Computed values

With HSE06+D3(BJ), we obtain for triclinic C₆H₄ClNO₂ [P1, triclinic] (under 2 GPa pressure) a cell volume per atom of 9.9 Å³/atom. Measurements on C6H4ClNO2 (P1) at ambient pressure find a volume of 11.08 Å³/atom (90 K, diffraction).
Calculations on orthorhombic PdV [Pmma, orthorhombic] (under uniaxial strain of +1.5% in the [100] direction) with MEAM (force field) yield a cell volume per atom of 14.4 Å³/atom.